formula; space group; case; method; remark; result; observed
MgTiO3; -; Cl substituting for O in a sheet, 1 in 18; PBEsol; -; "net spin magnetic moment per cell 1 Bohr magnetons; maximum spin magnetic moment on a single atom 0.284 Bohr magnetons"; -
CdZn6O7; C2/m; neutral O vacancy (V(O)) (site 2 of 4), supercell size: 42 atoms; PBE; -; "average displacement of first-nearest-neighbor atoms away from the defect site -0.055 Å; largest displacement of a host atom 0.602 Å"; -
iron(III) tantalate(001) surface; P21/c; 10.2 Å thick film; r2SCAN; not the ground state; net spin moment 0.83 μ_B/atom; -
Ga5AlAs6; P3m1; -; PBE; -; "calculated largest energy gap near the Fermi level 0.539 eV; calculated E_gap (HOMO-LUMO) 0.539 eV"; -
Fe2CoPt2MnNi2; C2/m; -; RPBE; doubtful: it includes the strain energy of another functional's geometry; formation energy per atom -0.15 eV/atom; -
M'-yttrium tantalate; -; -; HSE06@PBE; -; calculated band gap 5.94 eV; band gap 5.1 eV (powder, absorption edge and luminescence excitation)
Al2Cl5F; -; sheet; PBE; doubtful; valence band maximum below the vacuum level 7.76 eV; -
InGa2Al2As5(100) surface; I-4m2; 6.1 Å thick film; PBEsol; -; E_surf 0.74 J/m²; -
orthorhombic nickel germanide(001) surface; Pnma; 5.7 Å thick film; PBEsol; -; work function φ 4.38 eV; -
NiAs-type NiTe; P63/mmc; -; PET-OMat-S (machine-learned potential); -; formation energy per atom -0.19 eV/atom; formation enthalpy -37.6 kJ/mol, or -0.195 eV/atom (NiAs type, 298 K)
Sn3PtS8; P-1; -; PBE; -; "calculated largest energy gap near the Fermi level 0.871 eV; calculated E_gap (HOMO-LUMO) 0.871 eV"; -
Co2Br5Cl; Amm2; -; rev-vdW-DF2; -; formation energy per atom -0.64 eV/atom; -
ε-FeSi-type nickel monosilicide(001) surface; -; 6.8 Å thick film; PBEsol; -; D(E) averaged from about 0.2 eV below to about 0.2 eV above EF 0.387 states/eV per atom; -
MgSn4GeO6; Pmm2; -; rVV10; -; volume 18.0 Å³/atom; -
In3Ga5P6AsSb; Cm; -; MACE-MPA-0 (machine-learned potential); -; volume 24.4 Å³/atom; -
CaAlAs; P3m1; (11-20) surface, 5.9 Å film; PET-MAD-S 1.6 (machine-learned potential); -; E_surf 0.79 J/m²; -
Mo3ReS7Te; P3m1; neutral S vacancy (V(S)) (site 5 of 7), supercell size: 36 atoms; rVV10; -; D(E) averaged from about 0.4 eV below to about 0.4 eV above EF 0.263 states/eV per atom; -
ZnInAlO4(11-20) surface; R3m; 4.9 Å thick film; r2SCAN; -; valence band maximum below the vacuum level 5.86 eV; -
orthorhombic Ag3Sn; -; -; LDA; doubtful: it includes the strain energy of another functional's geometry; formation energy per atom -0.03 eV/atom; formation enthalpy -16.8 kJ/mol (298 K)
molybdenum dichloride dioxide; Pmc21; -; rev-vdW-DF2; -; formation energy per atom -1.62 eV/atom; MoO2Cl2 (phase not stated): formation enthalpy -171.4 kcal/mol (298 K)
HfZr2TiN4; R3m; neutral Ti vacancy, 32-atom cell; PBEsol; -; "average displacement of first-nearest-neighbor atoms away from the defect site 0.098 Å; largest displacement of a host atom 0.103 Å"; -
GaAl2As3; P3m1; -; PBEsol0; -; "calculated largest energy gap near the Fermi level 2.650 eV; calculated E_gap (HOMO-LUMO) 2.650 eV"; -
β-antimony tetroxide; -; -; r2SCAN; -; calculated band gap 2.74 eV; SbO2 (phase not stated): optical gap 2.95 eV (UV spectroscopy)
Mg5ZnO6; C2/m; neutral Mg vacancy (V(Mg)) (site 3 of 3), 24-atom supercell, referenced to the pure elements; MACE-MPA-0 (machine-learned potential); -; ΔEf 7.10 eV; -